Computed values

At the rSCAN level, a freestanding sheet of lead iodide shows a CBM depth below vacuum of 3.70 eV. According to DFT (PBE), a freestanding sheet of HfZrS₄ (under an in-plane biaxial strain of -3%) has a calculated band gap Eg of 0.83 eV. According to r2SCAN meta-GGA, sinoite (disilicon dinitride oxide) (remark: doubtful: it includes the strain energy of another functional's geometry) has a formation energy per atom of -1.76 eV atom⁻¹. Measurements on Si2N2O (Cmc21) find a formation enthalpy of -888 kJ/mol (powder, 298.15 K, Knudsen-cell mass spectrometry). At the WC level, Si3GeO8 in C2 (+3.38% shear strain between [010] and [001]) shows an effective mass of electrons of 0.62 mₑ. At the DFT (PBEsol) level, Sn₇Ge in #215 shows a total density of states (TDOS) at EF of 0.077 states/eV per atom. At the PET-OMat-S (machine-learned potential) level, In₂AuSb₃ in #8 (Imm2 atomic arrangement) shows a volume of 34.3 Å^3/atom. At the HSE06@PBE level, Ga₄Al₂P₃Sb₃ in #115 shows a calculated minimum direct band gap of 0.877 eV. According to r2SCAN meta-GGA, B2 sodium chloride has a directionally averaged hole effective mass (harmonic mean) of 1.235 mₑ. According to rSCAN, MoReTe₄ in #187 has a DOS within ~0.2 eV of EF of 0.606 states/eV per atom. According to GFN1-xTB (tight binding), HfTi₃O₈ in #12 ([010] axis strained by +3%, remaining dimensions unchanged) has an effective mass of electrons of 1.34 mₑ. At the DFT-LDA level, Bi₂SeTe₂ in #12 shows a volume of 30.4 Å^3/atom. At the DFT (PBE) level, B1 niobium carbide shows a second-order elastic constant C44 of 168.0 GPa, a νH of 0.226, a polycrystalline P-wave velocity of 8.604 km s⁻¹, a transverse elastic wave velocity in the polycrystal of 5.120 km s⁻¹ and a Debye temperature (elastic) of 752.2 K. As measured, it has a C44 of 150 GPa (rock salt, single crystal), a Poisson's ratio of 0.22 (experiment of Brown et al. 1966) and a Debye temperature of 637 K (NaCl type, 298 K, diffraction, X-ray Debye-Waller factors). At the DFT (PBE) level, Zr3Mn2Ga6 in Pmmn shows a largest on-site spin moment of 2.330 Bohr magnetons. According to PBE+U, CuIn₂Al₃O₈ in #8 (biaxially strained by -1.5% in the (001) plane) has a DOS within ~0.4 eV of EF of 0.051 states/eV per atom. According to DFT (PBE), Ba₃NSb in #221 (keeping the Sr₃NSb lattice) has a mean nearest-neighbour distance of 2.823 Å and a Ba-site bond length averaged over the 2 nearest neighbours of 2.607 Å. According to rigid-ion Morse (force field), CoZnO₂ in #156 (remark: not the ground state) has an arithmetic mean of the Voigt and Reuss shear moduli of 36.14 GPa, an E_Hill of 99.44 GPa, a second-order elastic constant C11 of 190.8 GPa, a second-order elastic constant C12 of 123.3 GPa, a second-order elastic constant C13 of 107.5 GPa and a second-order elastic constant C33 of 154.2 GPa. According to WC, thallium lead iodide in #221 has an effective mass of electrons of 0.16 mₑ. According to r2SCAN meta-GGA, Hf₃Ti₅N₈ in #10 has a volume of 10.3 Å^3/atom. At the SevenNet-0 (machine-learned potential) level, GeSi₉ in #82 shows an arithmetic mean of the Voigt and Reuss shear moduli of 46.05 GPa, an E_Hill of 117.9 GPa, a second-order elastic constant C11 of 144.4 GPa, a second-order elastic constant C12 of 59.21 GPa, a second-order elastic constant C13 of 63.77 GPa and a second-order elastic constant C33 of 139.5 GPa. According to PET-OMAD-S (machine-learned potential), GeSiO4 in C2221 (+2% uniaxial strain along [001]) has an E_strained − E_unstrained of 0.661 meV atom⁻¹ and a longitudinal stress in uniaxial tension (+) or compression (−) of 0.754 GPa. At the DFT (PBE) level, tetragonal zirconia (uniaxial [001] strain of +0.5%) shows an E_strained − E_unstrained of 0.165 meV atom⁻¹ and a longitudinal stress in uniaxial tension (+) or compression (−) of 1.185 GPa. At the DFT (PBE) level, Sm4CoPd4As5 in Cmcm shows a volume of 20.0 Å^3/atom. According to MACE-MPA-0 (machine-learned potential), ZrTe in P-6m2 has a formation energy per atom of -0.88 eV atom⁻¹. At the MACE-MPA-0 (machine-learned potential) level, AlIn₂GaO₆ in #146 shows a K0 of 180 GPa.